PET-MAD-S 1.6 (machine-learned potential) predicts that GaAl3N4 (C2/m) has an atomic volume of 8.5 Å³/atom. optB88-vdW predicts that K2CoF2Br2 (C2/m) (remark: doubtful: the run may have ended in a false, metastable or unconverged electronic or spin state) has a calculated E_gap of 0.00 eV. PBEsol gives rhombohedral silver trifluoride (R-3c) (on the lattice of CuF3) a frequency of the highest optical mode at Γ in the computed cell of 555.7 cm⁻¹. r²SCAN gives AuGaSe2 (I-42d) a frequency of the highest optical mode at Γ in the computed cell of 236.2 cm⁻¹. PBEsol predicts that In2Al2AsSb3 (P3m1) has a lowest optical-branch frequency at the BZ center (negative for an imaginary mode) of 30.00 cm⁻¹. SOGGA11 gives monoclinic Nb2Mo4IrAl (Pm) an atomic volume of 15.8 Å³/atom. r²SCAN gives cubic HfZr3N (Pm-3m) a DOS within ~0.2 eV of E_F of 0.834 states/eV per atom, a Drude plasma energy ħω_p averaged over directions of 4.335 eV and a mean ρ_0 × λ over crystal directions of 10.63 10⁻¹⁶ Ω m². PBEsol predicts that triclinic CaMgTl2BrCl5 (P1) (at 1 GPa) (remark: without LO-TO splitting) has a highest optical phonon frequency at Γ of 305 cm⁻¹. HSE06 gives alpha-lithium boron nitride (remark: without LO-TO splitting) a highest optical phonon frequency at Γ of 1733 cm⁻¹. PET-OMAD-S (machine-learned potential) gives LaSc2AlN4 (R3m) a Voigt–Reuss–Hill shear modulus of 67.47 GPa, a Young's modulus (Voigt–Reuss–Hill average) of 179.3 GPa, a single-crystal elastic constant C11 of 248.2 GPa, a single-crystal elastic constant C12 of 156.1 GPa, a single-crystal elastic constant C13 of 105.3 GPa and a single-crystal elastic constant C33 of 346.2 GPa. PBEsol predicts that tetragonal CaYNi2 (P4/mmm) (on the lattice of CaYPt2) has a calculated E_gap of 0.00 eV. LAK predicts that orthorhombic barium metaniobate (Pbam) has a calculated E_gap of 3.27 eV. In experiments on BaNb2O6 (C2221), the band gap is 3.77 eV (powder, diffuse reflectance). HSEsol predicts that ZrNiAl-type YPdAl (remark: doubtful: the average over energy may be far from the value at the Fermi level itself, and can even change the other way) has a DOS within ~0.2 eV of E_F of 0.541 states/eV per atom. PBEsol gives trigonal In3Ga3P4As2 (P3m1) an enthalpy of formation of -0.25 eV atom⁻¹. HSE06 gives Mn2CoSn (F-43m) (remark: without LO-TO splitting) a highest optical phonon frequency at Γ of 241 cm⁻¹. HSE03 predicts that L10 NiFe (+1.5% biaxial strain in the (110) plane) has a calculated E_gap of 0.00 eV. HISS gives CuSbS (Pnma) a calculated minimum direct band gap of 1.227 eV and a hole eff. mass (directional harmonic avg.) of 0.324 m_e. HSE06 gives CsK2RbAu2P2 (Pm) (+1% biaxial strain in the (001) plane) an atomic volume of 31.7 Å³/atom. r²SCAN+rVV10 predicts that PbSiC3 (R-3m) has a DOS within ~0.2 eV of E_F of 0.107 states/eV per atom. r²SCAN+SOC predicts that orthorhombic NaLi2F3 (Immm) has an atomic volume of 9.8 Å³/atom. SG4 gives monoclinic LuScIn4S8 (C2/m) (-1% biaxial strain in the (010) plane) a DOS within ~0.4 eV of E_F of 0.385 states/eV per atom. r²SCAN gives ZrCuIn (P63/mmc) a DOS within ~0.2 eV of E_F of 0.281 states/eV per atom, a Drude plasma energy ħω_p averaged over directions of 3.110 eV, an intraband plasma energy for polarisation parallel to the basal plane of 3.250 eV, an unscreened plasma frequency along c of 2.810 eV, a mean ρ_0 × λ over crystal directions of 28.10 10⁻¹⁶ Ω m² and a bulk resistivity × MFP, basal plane of 25.54 10⁻¹⁶ Ω m². PET-OMat-S (machine-learned potential) predicts that orthorhombic Zr3MoRu2Si3 (Amm2) has a bulk modulus K of 179 GPa. r²SCAN gives VWRhNi (Pmmm) (on the lattice of VWRhPt) a net magnetization of 0.00 μB per atom. LDA predicts that hexagonal GaBNAs (P-6m2) (-1% biaxial strain in the (0001) plane) has a calculated E_gap of 0.27 eV. r²SCAN predicts that rhombohedral YCrF6 (R-3) (on the lattice of BiCrF6) has a lowest optical-branch frequency at the BZ center (negative for an imaginary mode) of 109.9 cm⁻¹. rSCAN gives trigonal HfSnS2Se2 (P-3m1) (-1.5% biaxial strain in the (0001) plane, other dimensions held) a calculated E_gap of 0.31 eV. r²SCAN predicts that NbV3Ni8 (Immm) (+1% biaxial strain in the (001) plane, other dimensions held) has an average nearest-neighbor distance of 2.453 angstrom, a shortest bond length from Nb to its first coordination sphere of 2.512 angstrom and a d_max from Nb to its first coordination shell of 2.624 angstrom. HSE06 gives tetragonal WPd2In (P4/mmm) a bulk modulus K of 188 GPa. mBEEF gives wurtzite CdSe (P63mc) (-2% biaxial strain in the (10-10) plane) an E_strain of 6.181 meV/atom and an average in-plane stress (tensile positive) of -1.505 GPa. HSEsol predicts that tetragonal chromium phosphide (I41md) (on the lattice of VP) has a net magnetization of 0.67 μB per atom. PBEsol predicts that tetragonal Sr2K2NiO2S2 (I4/mmm) (on the lattice of Sr2K2NiO2Se2) has a DOS within ~0.2 eV of E_F of 0.414 states/eV per atom, a spin polarisation of the electronic states near the Fermi level of -76.58 % and a maximum local spin moment of 1.004 μB.